Mg<sub>12</sub>Sb<sub>3</sub>AsN<sub>4</sub> [P4/mmm, no. 123]; DFT-HSE06; calculated band gap: 1.59 eV
CdIn<sub>2</sub>Zr<sub>2</sub>S<sub>8</sub> [C222<sub>1</sub>, no. 20]; r²SCAN+rVV10; calculated band gap: 1.71 eV
chalcopyrite InAlAs2 [I-42d]; G0W0 with spin-orbit coupling; calculated band gap: 1.65 eV
(VO)2(SeO3)3 [P21/c]; DFT-HSE06; calculated band gap: 3.33 eV
Mg2Zr5O12 [P-1]; DFT-HSE06; calculated band gap: 5.36 eV
Cr<sub>3</sub>Nb<sub>9</sub>S<sub>16</sub> [P-3m1, no. 164]; DFT-HSE06; calculated band gap: 0.00 eV
CuTaO3 [R-3c]; DFT-HSE06; calculated band gap: 2.10 eV; vs expt.: band gap = 2.23 eV (powder, diffuse reflectance)
K<sub>4</sub>Bi<sub>3</sub>SbO<sub>12</sub> [P-1, no. 2]; DFT-HSE06; calculated band gap: 2.80 eV
Pt<sub>11</sub>Ge<sub>6</sub> [P-4m2, no. 115]; DFT-r2SCAN; calculated band gap: 0.00 eV
CsSbSe3 [Immm]; DFT-HSE06; calculated band gap: 1.28 eV
K<sub>3</sub>WO<sub>5</sub> [C2/c, no. 15]; r²SCAN+U; calculated band gap: 1.64 eV
chalcopyrite LiGaTe<sub>2</sub> [I-42d, no. 122]; DD-r²SCANH with spin-orbit coupling; calculated band gap: 2.57 eV; vs expt.: band gap = 2.41 eV (chalcopyrite, single crystal, 298 K)
Sr<sub>2</sub>YPaO<sub>6</sub> [P2<sub>1</sub>/c, no. 14]; DFT-HSE06; calculated band gap: 5.47 eV
Ni<sub>13</sub>Fe<sub>2</sub>O<sub>16</sub> [C2/m, no. 12]; DFT-HSE06; calculated band gap: 3.19 eV
MoSn16Ge8Si7 [P-4]; DFT-r2SCAN; calculated band gap: 0.42 eV
BiAsSe<sub>3</sub> [Pnma, no. 62]; HSE06+D3; calculated band gap: 1.06 eV
B<sub>9</sub>C<sub>2</sub>N<sub>9</sub> [P1, no. 1]; DFT-HSE06; calculated band gap: 2.46 eV
BaSrMgMoO<sub>6</sub> [F-43m, no. 216]; TASK; calculated band gap: 2.83 eV
PbCe2ThGe4O16 [P1, triclinic]; DFT-HSE06; calculated band gap: 2.36 eV
AgReO<sub>3</sub> [F-43m, no. 216]; DFT-r2SCAN; calculated band gap: 0.00 eV
Cs2MgSiS4 [Fddd]; DFT-HSE06; calculated band gap: 4.37 eV
Ga<sub>8</sub>Ti<sub>8</sub>O<sub>27</sub>S [P1, no. 1]; DFT-HSE06; calculated band gap: 3.67 eV
SrRuH<sub>8</sub> [I4mm, no. 107]; DFT-HSE06; calculated band gap: 4.78 eV
Ba2InZrO5F [P4mm, tetragonal]; DFT-HSE06; calculated band gap: 3.80 eV